Computed values

formula & space group & case & expt. & method & remark & result \\
\hline
MgCdS2 & I41/amd, no. 141 & - & - & MS2 & - & calculated band-gap energy 1.22 eV \\
Cu2ZnZrS2Te2 & Fmm2, no. 42 & at p = 4 GPa & - & AM05 & - & volume 20.8 Å³/atom \\
YCO3F & P-62m, no. 189 & - & - & r2SCAN-L & - & formation enthalpy -2.78 eV/atom \\
Ba2LaAgF8 & I4/mmm, no. 139 & - & - & PET-MAD-S 1.6 (machine-learned potential) & without LO-TO splitting & maximum zone-center phonon frequency (no LO-TO splitting) 390 cm⁻¹ \\
AgHg2AlTe4 & I-42m, no. 121 & - & - & DFT (PBEsol) & - & volume 32.1 Å³/atom \\
CsKNaP & P-3m1 & - & - & vdW-DF3-opt2 & doubtful: it relaxed to a cell whose proportions differ from the given one's by over 8% & volume 33.8 Å³/atom \\
InAl2As2Bi & P3m1, no. 156 & keeping the InAl2As2Sb lattice & - & PBEsol0 & - & calculated smallest direct gap 0.993 eV \\
B3PAsSb & Cm & - & - & DFT-LDA & doubtful: it includes the strain energy of another functional's geometry & formation enthalpy 0.03 eV/atom \\
scheelite-type calcium tungstate & - & under uniaxial strain of +1.5% in the [001] direction & unstrained CaWO4 (I41/a): volume 13.04 Å³/atom (298 K, diffraction) & DFT (PBEsol) & - & volume 12.9 Å³/atom \\
Mo3PtSe8 & R-3, no. 148 & - & - & HSE06 hybrid DFT & - & magnetic moment per atom 0.34 μB/atom \\
SrGa4O7 & C2/c, no. 15 & under uniaxial strain of +0.8% in the [001] direction & - & DFT (PBEsol) & - & total energy per atom referenced to zero strain 0.386 meV atom⁻¹; longitudinal stress in uniaxial tension (+) or compression (−) 1.093 GPa \\
CsRbCd2P2 & P-3m1, no. 164 & - & - & DFT (PBEsol) & - & electron effective mass m* 0.04 m₀ \\
CdHgSeTe & P-6m2, no. 187 & - & - & rVV10 & - & volume 34.5 Å³/atom \\
ZrAl7 & Fm-3m, no. 225 & - & - & HSEsol & - & calculated band-gap energy 0.00 eV \\
CdGeAsSb & Cc, no. 9 & (100) plane strained biaxially by +2% & - & PET-OMat-S (machine-learned potential) & - & total energy per atom referenced to zero strain 6.749 meV atom⁻¹; average in-plane normal stress (+ tensile, − compressive) 1.758 GPa \\
MgHfCu4Zn2 & P4/mmm, no. 123 & - & - & DFT (PBEsol) & - & formation enthalpy -0.12 eV/atom \\